First-principles data

compound; space group; case; experiment; functional; remark; result
TiMg2SiO6; R3; -; -; MACE-MPA-0 (machine-learned potential); -; formation energy from the elements -2.9 eV atom⁻¹
Fe3Re(0001) surface; P6_3/mmc; 4.0 Å film; -; r2SCAN meta-GGA; doubtful; vacuum work function 5.0 eV
ordered Ga0.2Al0.8P(100) surface; I-4; 17.4 Å film; -; HSE06@PBE; -; conduction band minimum below the vacuum level 4.4 eV
GeSb2S2Te2; R3m; sheet, 2 layers; -; r²SCAN+rVV10; doubtful; IP 6.3 eV
ordered Sc0.5Al0.5N(11-20) surface; P3m1; 8.3 Å film; -; DFT (PBEsol); -; conduction band minimum below the vacuum level 2.2 eV
AlCuCo(110) surface; I4mm; 10.0 Å film; -; r2SCAN meta-GGA; -; vacuum work function 4.8 eV
Sb2STe2; R3m; -; -; PET-OMAD-S+D3(BJ) (machine-learned potential); -; "GH 19.99 GPa; E_VRH 52.82 GPa; C11 75.94 GPa; C12 31.58 GPa; C13 42.03 GPa; C33 60.62 GPa"
MgHfB4; Pmmm; -; -; r2SCAN meta-GGA; -; formation energy from the elements -0.6 eV atom⁻¹
In3PSb2(100) surface; I-4m2; 9.1 Å film; -; PBE+D3(BJ); -; calculated energy band gap 0.5 eV
diamond-cubic germanium(001) surface; -; 5.8 Å film, hydrogen-capped; -; DFT (PBE); -; "nucleus-to-nucleus film thickness excluding hydrogen atoms 4.208 angstrom; closest contact distance among atoms other than hydrogen 2.467 angstrom"
Pt3S2Se4; C2/m; neutral Se-on-S antisite (Se_S), 27-atom cell, from the pure elements; -; r²SCAN+rVV10; -; E_form 0.1 eV
CdI2-type vanadium ditelluride; -; -; -; DFT-LDA; -; total magnetic moment per atom 0.1 μB/atom
MnLaSi2; Cmcm; -; volume = 18.86 Å³/atom (293 K, diffraction); DFT (PBE); -; volume 19 Å3/atom
CuZrSi2(100) surface; P4/nmm; 7.4 Å film; -; DFT (PBEsol); -; specific surface energy 2.1 J/m2
antifluorite magnesium germanide; Fm-3m; neutral interstitial Li atom (Li_i), 24-atom cell; -; DFT (PBEsol); -; maximum host-atom displacement 0.081 angstrom
ordered Hf0.5Zr0.5Se1.5Te0.5; P3m1; neutral Se vacancy (V_Se) (site 3 of 3), 24-atom cell; -; vdW-DF-C09; -; mean density of states in a window of roughly ±0.4 eV centred on EF 0.437 states/eV per atom